Computed values

We ran HSE06+BSE on FrBe2BO3F2 (space group R32) (-1% biaxial strain in the (0001) plane) and found that its binding energy Eb of the lowest-energy direct exciton is 0.895 eV and its index of refraction at 589 nm (excitons included) is 1.593. When ZnMoO4 (space group No. 88) (at a pressure of 12 GPa) is calculated with PET-OMat-S (machine-learned potential), the wavenumber of the lowest-lying optical phonon at the Brillouin zone centre (negative if imaginary) is -89.41 1/cm. We ran DD-r2SCANH on GaAl2N3 (space group P3m1) (-1% biaxial strain in the (0001) plane) and found that its calculated electronic band gap is 5.0 eV. In experiments on GaAl2N3 (alloy, P63mc), the band gap is 4.87 eV (film, optical transmittance and reflectance). When Zr4PdAg (space group Cmmm) is calculated with hybrid DFT (HSE06) (remark: without LO-TO splitting), the highest optical phonon frequency at Γ is 228 1/cm. We ran SevenNet-l3i5 (machine-learned potential) on La4SnGe3 (space group No. 8) and found that its polycrystalline shear modulus in the Voigt-Reuss-Hill approximation is 21.20 GPa, its VRH-averaged elastic modulus E is 56.47 GPa, its maximum zone-centre phonon frequency ω_max of the modelled cell is 150.5 1/cm, its formation energy referenced to the Cmcm phases of LaSn and LaGe is 20.82 meV/atom, its Poisson's ratio (Voigt–Reuss–Hill average) is 0.332 and its aggregate compressional wave velocity VP is 3.602 km s⁻¹. We ran mBJ on GaAl2BN4 (space group No. 121) (at a pressure of 3 GPa) and found that its calculated lowest direct band-gap energy E_dir is 4.558 eV. When Cu2CdSiSSe3 (space group Cm) (+1.6% uniaxial strain along [100]) is calculated with r2SCAN+rVV10, the average volume per atom is 21 A^3/atom. When Cr2Mn (space group No. 63) ((010) biaxial strain, ε = +0.8%) is calculated with MEAM (force field) (remark: without LO-TO splitting), the highest optical phonon frequency at Γ is 247 1/cm. We ran r2SCAN+D3(BJ) on Li2CdSnS4 (space group I-42m) (+1.5% biaxial strain in the (001) plane) and found that its orientationally averaged electronic relative permittivity εr,∞ is 4.730, its directionally averaged long-wavelength refractive index is 2.175 and its Δn (ne − no) is -0.101. We ran DFT (PBEsol) on CdGaAlSSe3 (space group No. 1) and found that its ΔHf is -0.7 eV per atom. We ran DFT (PBEsol) on Pt3Ni2Au (space group P4/mmm) (at 2.5 GPa) (remark: without LO-TO splitting) and found that its highest optical phonon frequency at Γ is 254 1/cm. When Rh2CdHg3 (space group No. 65) (uniaxial strain ε = +1.5% along [010]) is calculated with DFT (r2SCAN), the electronic DOS in a window of about ±0.2 eV centered on the Fermi energy is 0.354 states/eV per atom, the energy relative to the unstrained structure is 0.924 meV/atom and the σ_uniaxial (tensile > 0) is 1.156 GPa.